DFT results

formula  symmetry  case  theory  V/N [Å³/atom]  experiment
Hf1 O4 Pb1 Pt1  I4mm  -  rVV10  14.7  -
Al3 B5 N8  P3m1  at 2 GPa  r²SCAN+D3(BJ)  9.6  -
ordered MgS0.5Te0.5  P3m1  -2% biaxial strain in the (0001) plane  SevenNet-0 (machine-learned potential)  27.8  -
Bi1 In1 Mn2 O6  R3  -  PBE  12.1  -
C1 In1  P6_3mc  -  LAK  17.7  -
Al1 As3 In2  C222_1  -  PBEsol  26.2  -
Si2CGe  P3m1  -  PBE  15.6  -
β-Si3N4  P63/m  +4.5% uniaxial strain along [11-20]  GFN1-xTB (tight binding)  11.5  unstrained Si3N4 (P63/m): volume = 10.39 Å³/atom (200 K, diffraction)
Ti4CoAlN2  P-6m2  +3% uniaxial strain along [0001]  PET-OMAD-S (machine-learned potential)  12.2  -
MnMoC2  P63/mmc  at 3 GPa  PET-OMat-S (machine-learned potential)  9.3  -
MnMoP2  P-3m1  -  PBEsol  13.1  -
zinc zirconate  Pm-3m  at 6 GPa  PBEsol  13.1  -